Calculated properties

Task: estimate the GGA-PBEsol result for the (010) surface of GeCSi6 (Cm) (3.7 Å film).
Answer: theoretical band gap 0.70 eV

Q: What does GGA-PBE give for a (001) film of NbC (~11 Å thick, outermost Nb replaced by Ta)?
A: The theoretical band gap is 0.00 eV.

Task: estimate the GGA-PBEsol result for the (0 0 1) wolframite WNiO4 surface (slab thickness = 9.8 Å).
Answer: theoretical band gap 0.41 eV
Experiment gives bulk WNiO4 (monoclinic wolframite, P2/c) a band gap of 3.0 eV (powder, 300 K, optical absorption).

Task: estimate the GGA-PBEsol result for the (0 0 1) GeSiO4 surface (P2_1) (slab thickness = 7.0 Å).
Answer: theoretical band gap 2.77 eV

Q: What does LDA give for the (11-20) surface of Ga3AlAs4 (P3m1) (4.0 Å film)?
A: The theoretical band gap is 1.82 eV.
As measured, Ga0.75Al0.25As (alloy, F-43m) has a band gap of 1.81 eV (film, 300 K, direct, reflectivity).

Task: estimate the r2SCANh result for CdHgSTe (R3m) (remark: doubtful: the k-mesh, or the interpolation on it, may be too coarse).
Answer: theoretical band gap 0.27 eV

Task: estimate the LDA result for a sheet of beta-H2NiO2 (thickness of 3 layers).
Answer: theoretical band gap 0.93 eV
Measurements on H2NiO2 (P-3m1) find an optical gap of 3.7 eV (approximate, p-type, discharged electrode material, optical absorption).

Q: What does GGA-PBE give for LiNaCs4Sb2Cl12 (I4/mmm)?
A: The theoretical band gap is 1.04 eV.